When Hg1 Sn1 Sr1 [P63mc, no. 186] (+2% strain applied along the [0001] axis) is calculated with HSE06, the volume is 29.5 Å³/atom.
When ordered Cs0.5Rb0.5GeF3 [Pm, no. 6] is calculated with PBEsol, the lowest optical phonon at the zone centre (negative if imaginary) is 32.74 cm⁻¹.
When Al3 Br2 Hg3 I1 S3 [P31m, no. 157] is calculated with PET-OMat-S+D3(BJ) (machine-learned potential), the formation energy is -0.83 eV/atom.
When Au1 Br1 Li2 [Fm-3m, no. 225] is calculated with vdW-DF3-opt2, the formation energy is -0.81 eV/atom.
We ran rMS-RPBEl on Be1 O2 [Pa-3, no. 205] (under biaxial strain of +2% in the (001) plane) and found that its energy relative to the unstrained cell is 4.647 meV/atom and its mean in-plane stress, positive in tension is 5.829 GPa.
We ran PBEsol on B1 Ni2 Rh4 Ti2 [I4/mmm, no. 139] (remark: without LO-TO splitting) and found that its highest zone-center phonon frequency is 681 cm-1.
We ran WC on Ge2 Hg1 Ni1 Y1 [I-4m2, no. 119] (biaxially strained by +2.25% in the (001) plane, cell otherwise fixed) and found that its calculated band gap is 0.00 eV.
We ran PET-OMAD-S (machine-learned potential) on Sr2AlGeP [P21/m] (remark: without LO-TO splitting) and found that its highest zone-center phonon frequency is 355 cm-1.
We ran r2SCAN on CsAuO [Cmcm] (remark: without LO-TO splitting) and found that its highest zone-center phonon frequency is 525 cm-1.
When Al2 Lu1 Si2 [P-3m1, no. 164] (under biaxial strain of +0.8% in the (0001) plane) is calculated with HSE06, the calculated band gap is 0.00 eV.
When Cl4 O1 Os1 Tl1 [C2/m, no. 12] is calculated with r2SCAN, the density of states within about 0.2 eV of the Fermi level is 0.407 states/eV per atom.
When Co2 Ni1 Sc3 [P4/mmm, no. 123] is calculated with SevenNet-l3i5 (machine-learned potential), the volume is 15.5 Å³/atom.
When La1 Sn1 Y2 [P4mm, no. 99] is calculated with HSE06 (remark: doubtful: it includes the strain energy of another functional's geometry), the formation energy is -0.43 eV/atom.
We ran HSE06 on In1 Nb1 Ti1 Zn1 [P4mm, no. 99] and found that its calculated band gap is 0.00 eV.
When Pd1 Ta1 [P4/nmm, no. 129] (-0.8% strain applied along the [100] axis) is calculated with HISS, the lowest optical phonon at the zone centre (negative if imaginary) is 142.9 cm⁻¹.
We ran HISS on CdMg2S2Se [R3m] (at 4 GPa) and found that its volume is 23.0 Å³/atom.
We ran HSE06 on Sb1 Y2 [P4/nmm, no. 129] and found that its volume is 28.1 Å³/atom.
We ran r2SCAN+rVV10 on Mn1 Sn1 Sr1 [P4/nmm, no. 129] (with the lattice vectors of BaMnSn) and found that its highest zone-centre vibration of the computed cell is 175.6 cm⁻¹ and its largest spin moment on one atom is 4.426 μB.
When In3 Pd2 Pt1 [P-3m1, no. 164] is calculated with BEEF-vdW, the volume is 18.6 Å³/atom.
We ran PBEsol on Ca1 F6 Rb2 Zn1 [Fm-3m, no. 225] and found that its volume is 15.5 Å³/atom.
When Sc3S2 [R-3m] (+6.75% shear strain between [11-20] and [0001]) is calculated with r2SCAN, the density of states within about 0.2 eV of the Fermi level is 0.871 states/eV per atom, the energy relative to the unstrained cell is 15.54 meV/atom and the shear stress is 3.599 GPa.
We ran PBEsol on Ir1 Ta1 [I41/amd, no. 141] and found that its phonon-limited resistivity at 300 K is 25.2 μΩ cm.
When Ga1 In1 Se2 Te2 Zn1 [C2, no. 5] is calculated with HSE06, the density is 5.349 g/cm³, the mean distance to the nearest neighbour is 2.538 Å, the lattice constant a is 8.213 Å, the lattice constant b is 11.88 Å, the lattice constant c is 5.870 Å and the β of the conventional cell is 134.0 °.
When Ca2 Mg1 Se3 [P-3m1, no. 164] is calculated with SevenNet-0 (machine-learned potential), the volume is 24.4 Å³/atom.
When Co2 Si2 V1 [I4/mmm, no. 139] is calculated with HSE06, the density of states within about 0.2 eV of the Fermi level is 0.351 states/eV per atom, the shear modulus (Hill average) is 91.15 GPa, the Young's modulus (Hill average) is 239.3 GPa, the elastic constant C11 is 315.7 GPa, the elastic constant C12 is 155.6 GPa and the elastic constant C13 is 144.5 GPa.
We ran LDA on La2 S2 Te1 [Immm, no. 71] and found that its volume is 34.0 Å³/atom.
When ordered In0.5Ga0.5S0.75Se0.25 [R3m, no. 160] is calculated with SevenNet-0+D3(BJ) (machine-learned potential), the formation energy is -0.61 eV/atom.
We ran PET-MAD-S 1.6 (machine-learned potential) on ZrNbMoP3 [R3] (on the lattice of TaNbMoP3) (remark: without LO-TO splitting) and found that its highest zone-center phonon frequency is 409 cm-1.
We ran PBEsol on Cu3 Li1 Se4 Ti1 [P-43m, no. 215] and found that its static dielectric constant is 9.2.
We ran PBEsol on Cu3 Pb1 Sn2 [R32, no. 155] (with the lattice vectors of Ir3Sn2Pb) and found that its lowest optical phonon at the zone centre (negative if imaginary) is 45.42 cm⁻¹.
When F6 W1 Zn1 [R-3, no. 148] is calculated with PBEsol, the density of states within about 0.2 eV of the Fermi level is 1.789 states/eV per atom.
In the lab, unstrained Li3 N1 (P6/mmm) shows a volume of 11.36 Å³/atom (diffraction). When Li3 N1 [Pm-3m, no. 221] (+2% strain applied along the [001] axis) is calculated with WC, the volume is 15.0 Å³/atom.